Simulation summary

NiRh₅ (P3̄m1) by optPBE-vdW → energy of formation 0.0 eV/atom
Pd₅Ti₂Zr (Imm2) by r2SCAN+D3(BJ) → energy of formation -0.7 eV/atom
In₅NSb₄ (Cmmm) by MS-PBEl (remark: doubtful: it includes the strain energy of another functional's geometry) → energy of formation 0.3 eV/atom
PdIr₃La₂Si₄ (P4̄m2) by SevenNet-0 (machine-learned potential) → energy of formation -1.0 eV/atom
TiBiO₃ (P6₃/mmc) by SevenNet-0 (machine-learned potential) → energy of formation -2.0 eV/atom
Ge₂SnCl₇F (Cm) by rev-vdW-DF2 → energy of formation -1.1 eV/atom
Ni₂ZrSb (Fm3̄m) by DFT (LDA) → energy of formation -0.5 eV/atom
CaCuAsF (P4/nmm) by DFT-HSE06 (remark: doubtful: it includes the strain energy of another functional's geometry) → energy of formation -1.8 eV/atom
Mg₂Cd₃STe₄ (Cm) by DFT-PBEsol → energy of formation -0.6 eV/atom
zinc-blende SrO by RPA@r2SCAN → energy of formation -2.8 eV/atom; vs observed: SrO (Fm-3m): formation enthalpy -592.3 kJ/mol (298 K)
NiRhSi₃Ge (P2₁/m) by DFT-r2SCAN → energy of formation -0.4 eV/atom
In6AlAs6P (R3m) by DFT-HSE06 (remark: doubtful: it includes the strain energy of another functional's geometry) → energy of formation -0.4 eV/atom
Ga₂Co₃IrMn₂ (P4̄m2) by PET-OMat-S (machine-learned potential) → energy of formation -0.3 eV/atom
ScAsS2 (C2/c) by AM05 (remark: doubtful: it includes the strain energy of another functional's geometry) → energy of formation -0.9 eV/atom
Nb₆PbO₁₆ (Amm2) by DFT-r2SCAN → energy of formation -2.8 eV/atom
rhombohedral CrLaO₃ by DFT-r2SCAN → energy of formation -3.2 eV/atom; vs observed: CrLaO3 (Pnma): formation enthalpy -1536 kJ/mol (298.15 K, from solid-state cell emf measured at 875-1175 K)
eitelite MgNa₂C₂O₆ by rSCAN → energy of formation -2.1 eV/atom
K₅HF₄ (R3̄m) by LAK (remark: doubtful: it includes the strain energy of another functional's geometry) → energy of formation -2.5 eV/atom
Sn₃C₂ (I4̄m2) by DFT (LDA) (remark: doubtful: it includes the strain energy of another functional's geometry) → energy of formation 1.0 eV/atom
Cd₃Hg₂Se₃Te₂ (Cm) by DFT-HSE06 → energy of formation -0.5 eV/atom
Mg2Hg5S5Se2 (Cm) by PET-OMat-S (machine-learned potential) → energy of formation -0.5 eV/atom
GaCoRbF₆ (P3̄1m) by DFT-r2SCAN → energy of formation -2.6 eV/atom
Re₇Ta₂ (P3̄m1) by MACE-MPA-0 (machine-learned potential) → energy of formation 0.0 eV/atom
H₂Pb₂O₃ (P3̄m1) by rev-vdW-DF2 → energy of formation -1.0 eV/atom
Ru₄WV₅ (P4/mmm) by r2SCAN+SOC → energy of formation -0.3 eV/atom
Al₂In₃N₂As₃ (R3m) by MACE-MPA-0 (machine-learned potential) → energy of formation -0.2 eV/atom
CdIr₂Nd (Pmma) by DFT-HSE06 (remark: doubtful: it includes the strain energy of another functional's geometry) → energy of formation -0.4 eV/atom
C9H10N2 (P21) by r2SCAN+D3(BJ) → energy of formation -0.1 eV/atom
Re₂Pt₂Se₅Te₃ (P3m1) by rev-vdW-DF2 → energy of formation 0.0 eV/atom
Co₃Ir₃Mo₂ (Pm) by MS2 (remark: doubtful: it includes the strain energy of another functional's geometry) → energy of formation -0.2 eV/atom
AlAuCa (Pnma) by DFT-PBEsol → energy of formation -0.7 eV/atom
MgAg₂SiTe₄ (I4̄) by DFT-r2SCAN → energy of formation -0.3 eV/atom